Crystal; Symmetry; Case; Functional; Remark; Result; lab value
monoclinic Hf2TiGeO8; P2, no. 3; under uniaxial strain of -0.75% in the [001] direction; r²SCAN; doubtful; CBM effective mass 1.26 m₀; -
orthorhombic CoPtSi2; Pmm2, no. 25; -; r²SCAN; doubtful: it includes the strain energy of another functional's geometry; formation energy from the elements -0.39 eV per atom; -
tetragonal Pt2CuAl; P4/mmm, no. 123; under uniaxial strain of +3% in the [110] direction; LDA; -; "unit cell dimension a 3.983 Å; cell length c 3.407 Å; D_calc 14.78 g/cm3; avg. NN distance rNN 2.621 Å; shortest Pt nearest-neighbour distance 2.621 Å; longest Pt–neighbour distance in the first coordination sphere 2.859 Å"; -
orthorhombic HfSnO4; Cmmm, no. 65; (100) biaxial strain, ε = +1.6%; PBE; -; "unit cell dimension a 6.801 Å; unit cell dimension b 7.008 Å; cell length c 3.274 Å; D_calc 7.687 g/cm3; avg. NN distance rNN 2.107 Å; shortest Sn nearest-neighbour distance 2.093 Å"; -
FeMoPBi; Pm; -; PBE; -; "D_calc 9.556 g/cm3; avg. NN distance rNN 2.441 Å; unit cell dimension a 6.371 Å; unit cell dimension b 3.229 Å; cell length c 6.618 Å; interaxial angle β in the conventional cell 90.01 °"; -
Sn3GeSi2N8; Pm; -; MACE-MPA-0 (machine-learned potential); -; wavenumber of the lowest-lying optical phonon at the Brillouin zone centre (negative if imaginary) -70.10 cm⁻¹; -
orthorhombic ScInAlN3; Imm2, no. 44; under uniaxial strain of +1.6% in the [001] direction; SevenNet-l3i5+D3(BJ) (machine-learned potential); -; V/N 10.9 Å3/atom; -
tetragonal BaFe2S4; I4/m, no. 87; under uniaxial strain of -0.5% in the [001] direction; LDA; -; V/N 18.7 Å3/atom; -
Ti4VC5; R-3m; -; PET-OMAD-S (machine-learned potential); -; V/N 9.6 Å3/atom; -
trigonal Co3Ti2Si4; P-3m1, no. 164; at the lattice parameters of Co3V2Si4; PBE; -; theoretical band gap Eg 0.00 eV; -
β-cristobalite silica; Fd-3m, no. 227; -; PET-OMAD-S+D3(BJ) (machine-learned potential); -; V/N 17.0 Å3/atom; volume 15.04 Å³/atom (diffraction)
NiO; -; sheet, on the lattice of SnO; PBEsol; -; vacuum work function 4.97 eV; -